Calculated properties

IGZO (InGaZnO4) (#160) by PET-OMAD-S+D3(BJ) (machine-learned potential) -> V/N 11.5 Å3/atom
SnMg3Hf4O12 (#204) by DFT-PBEsol -> electron effective mass 1.00 m_e
ordered SrHf0.5Ti0.5O3 (#25), (001) biaxial strain, ε = +1.2% by DFT-PBEsol -> strain-induced change in total energy 3.823 meV/atom, average in-plane stress (tensile positive) 4.166 GPa
L12 NbRu3 (#221), at a pressure of 5 GPa by DFT-PBEsol -> lattice parameter a 3.827 Å, mass per unit volume 11.74 g/cm^3, average nearest-neighbor distance ⟨d_NN⟩ 2.706 Å, min. Ru–1NN distance 2.706 Å, longest Ru bond length in the first coordination shell 2.706 Å, volume strain ε_V -1.627 %
Ba2ZrSnO6 (#123), +3.6% (110) biaxial strain, out-of-plane dimension fixed by DFT-PBEsol (remark: doubtful) -> hole effective mass (harmonic mean over directions) 1.232 m_e
HfZrC2 (R-3m), +2% biaxial strain in the (0001) plane, other dimensions held by DFT-PBEsol -> average nearest-neighbor distance ⟨d_NN⟩ 2.345 Å, min. C–1NN distance 2.339 Å, longest C bond length in the first coordination shell 2.361 Å
TaBiO4 (Cmcm) by DFT (LDA) -> computed VBM–CBM gap 2.13 eV; vs measured: TaBiO4 (P-1): band gap 2.77 eV (powder, UV-visible diffuse reflectance)
Ti2InC MAX phase by DFT (LDA) -> mean density of states in a window of roughly ±0.2 eV centred on E_F 0.300 states/eV per atom
hcp niobium (#194) by DFT-r2SCAN (remark: doubtful: it includes the strain energy of another functional's geometry) -> total energy with respect to the P6/mmm structure 117.6 meV/atom
PbSn4Te5 (I4/mmm), +2% uniaxial strain along [100] by rSCAN (remark: doubtful: the gap is so narrow that the bands may be crossed or inverted) -> computed minimum direct band gap 0.284 eV
Fe2AsCl, 2D sheet by DFT-PBEsol -> lattice parameter a 3.394 Å, average nearest-neighbor distance ⟨d_NN⟩ 2.404 Å, separation of the outermost nuclei along the surface normal 3.416 Å
LiNbP2 (#166) by PET-MAD-S 1.6 (machine-learned potential) -> ΔE_f -0.69 eV/atom